Calculated properties

normal spinel copper(II) gallate / DFT-r2SCAN / calculated electronic band gap 0.00 eV; vs experiment: CuGa2O4 (amorphous): optical gap = 3.59 eV (film, as-deposited by RF sputtering, not crystallized, Tauc plot)
niobium chromium nitride NbCrN (space group P4/nmm), ε_[001] = +1%, uniaxial / DFT-PBEsol / mean atomic volume 11.0 Å^3/atom; vs experiment: unstrained NbCrN (P4/nmm): volume = 11.36 Å³/atom (diffraction)
zirconium nitride iodide (ZrNI) (space group P4/nmm) / rVV10 (remark: without LO-TO splitting) / maximum zone-center phonon frequency (no LO-TO splitting) 640 cm^-1
wurtzite ZnSe (space group P63mc), +1% biaxial strain in the (11-20) plane / DD-RSH-CAM / calculated minimum direct band gap 2.755 eV; vs experiment: unstrained ZnSe (wurtzite, P63mc): band gap = 2.8 eV
calcium lead fluoride Ca3PbF8 (space group Pm-3m) / PET-MAD-S 1.6 (machine-learned potential) / modulus of rigidity (Hill average) 37.46 GPa / polycrystalline Young's modulus (Hill) 97.34 GPa / maximum zone-centre vibrational frequency of the computational cell 384.3 cm^-1 / alloy formation enthalpy from the Fm-3m parent compounds CaF2 and PbF2 17.26 meV/atom / Poisson's ratio (Hill) 0.299 / longitudinal sound speed in the polycrystalline material 5.341 km s⁻¹
RbK2TlBr4 (space group P2/m), +3.6% biaxial strain in the (001) plane / DFT (LDA) / calculated electronic band gap 3.45 eV
Ti4ZnInO2 (space group P-6m2), -2.4% biaxial strain in the (10-10) plane / PBEsol+DMFT / largest persistent d-electron local moment in the paramagnet 0.196 μB / largest instantaneous d-shell moment m_inst 1.637 μB / QP mass enhancement 1.275
MgAg2SiTe4 (space group I-4) / DFT-PBEsol (remark: doubtful) / mean clamped-ion dielectric constant 9.871 / orientationally averaged refractive index in the long-wavelength limit 3.142